First-principles data

compound; space group; case; method; remark; result; observed
Fe7Mn6; R-3m; -; r²SCAN; -; "tensile strain at the peak stress 20 %; ideal tensile strength along c 22.44 GPa"; -
SrInF5; C2/c; -; G0W0 with spin-orbit coupling; -; calculated band gap 8.7 eV; -
Na2Te2O7; Imma; (121) face; r²SCAN; may be polar; surface energy 1.1 J/m2; -
rock-salt strontium monoxide; Fm-3m; -; G0W0 for the filled bands (from r2SCAN, with r2SCAN's spin-orbit coupling); -; "calculated band gap by G0W0 5.60 eV; width of the top group of valence bands by G0W0 2.31 eV; calculated excess of G0W0's gap over the width of the top valence bands 3.29 eV; depth of the outer core band under the valence top by G0W0 14.08 eV; empty range above the outer core band 11.77 eV; calculated excess of G0W0's gap over the outer core band's depth -8.48 eV"; band gap = 5.7 eV
Mn5Ge; P-1; (211) face; r²SCAN; -; surface energy 1.2 J/m2; -
MnZn4S5; P3m1; (10-10) face; r²SCAN; -; surface energy 0.5 J/m2; -
ZnBeSi2P4; I-4; -; HSE06; -; calculated least direct gap 1.95 eV; -
Ni5Ba6O15; R32; -; r2SCAN+U; -; volume 14 Å³/atom; -
Sb3AsS6; Pmc2_1; -; diffusion Monte Carlo on cohesion (with LDA's fixed nodes); -; cohesive energy by diffusion Monte Carlo 2.925 eV per atom; -
GaIr4Mn2Ge; R-3m; -; r²SCAN; -; energy of formation -0.4 eV/atom; -
V3AsTe3; P63/m; no spin; r2SCAN+rVV10; -; "density 6.73 g/cm³; cohesive energy 4.06 eV/atom; states at Fermi level 0.694 per eV per atom"; -
SnLi2GeS4; I-42m; (101) face; r²SCAN; -; surface energy 0.3 J/m2; -
epsilon-dititanium nitride; P4_2/mnm; (211) face; r²SCAN; -; work function 3.4 eV; -
Hf2Ti2C3; C2/m; -; r²SCAN; -; bulk modulus 195 GPa; -
GeSe2O6; P2_1/c; (011) face; r²SCAN; -; ionization energy 7.4 eV; -
rock-salt barium monotelluride; -; -; r2SCAN+rVV10; -; bulk modulus 32 GPa; bulk modulus = 29.4 GPa (high-pressure x-ray diffraction)
C11b PdTi2; -; (103) face; r²SCAN; -; work function 4.2 eV; -
RuPSe; P21/c; -; r²SCAN; -; calculated least direct gap 0.96 eV; -
Sb4Te3Se3; Cm; -; vdW-DF-cx; -; net moment 0.0 μB/atom; -
alpha-Sr2CrO4; I4/mmm; double counting: following, bands: pbesol, kelvin: 600; PBEsol+DMFT at 600 K, paramagnetic; -; "paramagnet's gap by DMFT 0.0 eV; paramagnet's largest lasting local moment along one axis by DMFT 1.90 μB; largest instantaneous local moment along one axis by DMFT 2.31 μB"; Sr2CrO4 (I4/mmm): band gap = 0.3 eV (film, in-plane optical conductivity)
In3U; Pm-3m; -; r²SCAN; -; "largest atomic moment 2.56 μB; magnetisation 0.00 T; size of the spin polarisation at Fermi level 0.00 %; lead of parallel spins over the best other order -41 meV per magnetic atom"; ordered moment = 1 μB (for U)
NbCrCa2O6; P2_1/c; -; HSE06; -; calculated band gap 3.6 eV; -
GeMoO4; C2/m; -; r2SCAN0; -; energy of formation -2.0 eV/atom; -
TiW; Cmmm; -; r²SCAN; the magnetic order is undecided; net moment 0.1 μB/atom; -
barium bromide iodide (BaIBr); Pnma; -; the RPA on formation and cohesion (on r2SCAN's orbitals); -; "cohesive energy by the RPA 3.77 eV per atom; formation energy by the RPA -2.39 eV per atom"; -
V4CaO6; P2_1/m; -; r2SCAN+U; -; lead of the best altermagnetic order over the best other -138.8 meV per magnetic atom; -
Fe3CoB4; Pm; -; r²SCAN; -; energy of formation -0.2 eV/atom; -
AgLi2Sb; F-43m; -; r2SCAN+rVV10; -; "density 5.67 g/cm³; energy above competing phases 2 meV/atom; cohesive energy 2.79 eV/atom"; -
CuTiSi; Pnma; -; r²SCAN; -; "shear modulus 84 GPa; Young's modulus 215 GPa"; -
AgAlGeTe4; I-4; -; r²SCAN; -; "density 5.36 g/cm³; energy above competing phases -7 meV/atom; cohesive energy 3.05 eV/atom"; -
Ag2Nb; P6/mmm; (0001) face; r²SCAN; -; surface energy 1.8 J/m2; -
Ti2HfC; Cmmm; -; r²SCAN; -; energy of formation -0.5 eV/atom; -